We ran WC on Zn$_4$Hg$_4$S$_5$Se$_3$ in Cm, No. 8 ([100] axis strained uniaxially by +1%) and found that its energy relative to the unstrained structure is 0.353 meV atom⁻¹ and its uniaxial tensile stress (negative in compression) is 0.498 GPa.
We ran rigid-ion Morse (force field) on SnTiSr$_2$O$_6$ in P4/mmm, No. 123 ([100] axis strained uniaxially by +0.5%) and found that its energy relative to the unstrained structure is 0.248 meV atom⁻¹ and its uniaxial tensile stress (negative in compression) is 1.232 GPa.
Measurements on unstrained Fe0.5Ni0.5 (alloy, Fm-3m) find a saturation moment per atom of 1.65 μB (magnetisation). We ran PW91 on FeNi in C2/m, No. 12 ([010] axis strained uniaxially by -1.5%) and found that its total magnetic moment per atom is 1.58 μ_B/atom.
We ran DFT-PBEsol on Sn$_2$NiAu in P$\bar{3}$1m, No. 162 and found that its volumetric mass density is 10.51 g/cc, its mean nearest-neighbour (NN) spacing is 2.647 Å, its unit-cell parameter a is 7.179 Å, its unit cell dimension c is 5.239 Å and its Ni-site bond length averaged over the 8 nearest neighbours is 2.691 Å.
We ran DFT-PBE on PtW in P4/mmm, No. 123 ([110] axis strained uniaxially by -1.5%) and found that its calculated E$_{gap}$ is 0.00 eV.
In experiments on CuI (F-43m), the band gap is 3.0 eV. When CuI in P4/nmm, No. 129 is calculated with DFT (LDA), the calculated E$_{gap}$ is 1.45 eV.
We ran r2SCAN+rVV10 on Ge$_2$SSe in Pmn2$_1$, No. 31 and found that its cell volume per atom is 22.5 Å³/atom.
As measured, unstrained GaN (wurtzite, P63mc) has a band gap of 3.42 eV. We ran HSE06@PBE on wurtzite GaN in P6$_3$mc, No. 186 (+1.2% biaxial strain parallel to (11$\bar{2}$0)) and found that its calculated minimum direct band gap is 2.978 eV.
Experiment gives GeO2 (P42/mnm) a band gap of 4.68 eV (rutile, 10 K, optical absorption). When rutile GeO$_2$ in P4$_2$/mnm, No. 136 (relaxed from the Pnnm structure) is calculated with HSE06@PBE, the calculated E$_{gap}$ is 3.15 eV.
When ferroelectric NbLiO$_3$ is calculated with AM05, the orientationally averaged effective hole mass (harmonic average) is 1.801 m_0.
When NbRu2IrO8 in Imm2 (at 2.5 GPa) is calculated with DFT-r2SCAN, the cell volume per atom is 10.8 Å³/atom.
We ran TPSS on Zn$_5$Ni$_5$CaSr in Cmm2, No. 35 (+3% [100] uniaxial strain, lateral dimensions fixed) and found that its mean density of states in a window of roughly ±0.4 eV centred on E$_F$ is 0.559 states/eV per atom, its energy relative to the unstrained structure is 1.413 meV atom⁻¹ and its uniaxial tensile stress (negative in compression) is 4.079 GPa.